| formula | symmetry | case | method | result | experiment |
|---|---|---|---|---|---|
| IrTeI | F-43m | gap: HSE06, wavelength: 589, thickness: 500 | HSE06, changed by as much as spin-orbit coupling changes PBE's | theoretical band gap with spin-orbit coupling 1.51 eV | - |
| BiB3O3S3 | R3 | temperature: 300, carriers: electrons, doping: 19 | r²SCAN's bands with HSE06+D3's correction to the gap (with spin-orbit coupling) | theoretical band gap with spin-orbit coupling 1.54 eV | - |
| tetragonal BiOBr | P4/nmm | temperature: 300, carriers: electrons, doping: 19 | r²SCAN's bands with HSE06's correction to the gap (with spin-orbit coupling) | theoretical band gap with spin-orbit coupling 2.70 eV | band gap = 2.65 eV (powder, diffuse-reflectance absorption edge) |
| KGeBr3 | P213 | gap: HSE06, wavelength: 589, thickness: 500 | HSE06, changed by as much as spin-orbit coupling changes PBE's | theoretical band gap with spin-orbit coupling 3.79 eV | - |
| BiBO3 | R3m | - | HSE06+D3 | theoretical band gap with spin-orbit coupling 4.24 eV; energy above competing phases 55 meV/atom | - |
| HfO2HCl | P21/m | - | hybrid DFT (HSE06) | theoretical band gap with spin-orbit coupling 5.61 eV; energy above competing phases 64 meV/atom | - |
| NbI3Br | P21/c | gap: HSE06, wavelength: 589, thickness: 500 | HSE06, changed by as much as spin-orbit coupling changes PBE's | theoretical band gap with spin-orbit coupling 1.23 eV | - |
| Cu6TaNbTe8 | P-4m2 | - | HSEsol | theoretical band gap with spin-orbit coupling 1.50 eV; density 6.70 g/cm³; energy above competing phases 0 meV/atom | - |